In experiments on In (I4/mmm) at ambient pressure, the volume is 26.14 Å³/atom (diffraction).
Task: estimate the PW91 result for In in I4/mmm (at 2 GPa).
Answer: atomic volume 26.1 Å³ per atom

Q: What does LAK give for half-Heusler MgPdSb?
A: The average DOS within approximately ±0.2 eV of the Fermi level is 0.412 states/eV per atom and the Fermi-surface average of vF is 8.218 10⁵ m/s.

Task: estimate the DFT-PBEsol result for CuCd in P4/mmm.
Answer: atomic volume 15.4 Å³ per atom

Q: What does DFT-PBEsol give for WGe2Ru in Fm-3m?
A: The atomic volume is 14.3 Å³ per atom.

Q: What does DFT (LDA) give for magnesite (MgCO3) in R-3c ((10-10)-plane biaxial strain: +1.6%)?
A: The calculated VBM–CBM gap is 4.99 eV.

Q: What does DFT-r2SCAN give for rock-salt LaS in Fm-3m (-2.4% biaxial (001) strain at constant perpendicular cell length)?
A: The in-plane ρ0 × λ (⊥ c) is 10.76 10⁻¹⁶ Ω m², the (ρλ)_c is 11.74 10⁻¹⁶ Ω m², the ΔE vs. the undeformed cell is 22.93 meV per atom and the mean biaxial stress (tension positive) is -6.427 GPa.

Q: What does PET-OMAD-S (machine-learned potential) give for SnSiO4 in I4_1md (remark: doubtful: the cell and its end members may not have kept one structure)?
A: The formation energy referenced to the P42/mnm phases of SnO2 and SiO2 is 125 meV per atom.

Q: What does DFT-PBEsol give for Pb3CdTe4 in R-3m (remark: doubtful)?
A: The one-third of the trace of the high-frequency dielectric tensor is 28.95 and the static refractive index n(0) averaged over directions is 5.380.

Q: What does DFT-r2SCAN give for AgCuAl in P3m1?
A: The C13 is 73.34 GPa, the C33 is 209.6 GPa, the C44 is 34.22 GPa, the free-carrier plasma energy averaged over all directions is 7.778 eV, the basal-plane Drude plasma energy ħω_p is 7.542 eV and the unscreened plasma frequency along c is 8.231 eV.

Task: estimate the HSE06@PBE result for half-Heusler HfPtGe (+0.8% strain applied along the [001] axis).
Answer: calculated min. direct gap 1.935 eV

Task: estimate the DFT-PBE result for CrB-type CaSi (under 8 GPa pressure) (remark: doubtful).
Answer: Fermi-surface average of vF 3.437 10⁵ m/s

Q: What does DFT-PBEsol give for antifluorite Rb2O?
A: The VRH shear modulus G is 9.96 GPa, the Young's modulus E in the Hill approximation is 26.62 GPa, the C11 is 62.83 GPa, the C12 is 9.26 GPa and the C44 is 4.38 GPa.

Q: What does PET-OMat-S (machine-learned potential) give for hR3-CaSi2 (+1.2% strain applied along the [1-100] axis)?
A: The ΔE vs. the undeformed cell is 1.267 meV per atom and the applied uniaxial stress (σ > 0 for tension) is 1.392 GPa.

Q: What does DFT-PBE give for NiSb in P6_3/mmc (lattice fixed to that of NiAs) (remark: doubtful)?
A: The Fermi-surface average of vF is 8.203 10⁵ m/s.

Task: estimate the MACE-MPA-0 (machine-learned potential) result for TiRu3Al2 in P-3m1.
Answer: C44 128.8 GPa, ν (Hill average) 0.261, polycrystalline longitudinal sound velocity 6.718 km s⁻¹, transverse acoustic velocity vT in polycrystalline form 3.820 km s⁻¹ and Debye temperature ΘD from the average sound velocity 524.7 K

Q: What does PET-OMAD-S (machine-learned potential) give for KYS2 in R-3m?
A: The direction-averaged lattice contribution to the thermal conductivity at 300 K is 4.630 W/(m K), the κL perpendicular to c at 300 K is 5.567 W/(m K), the lattice thermal conductivity parallel to c (300 K) is 2.757 W/(m K) and the average lattice thermal conductivity of the isotopically pure crystal at 300 K is 4.662 W/(m K).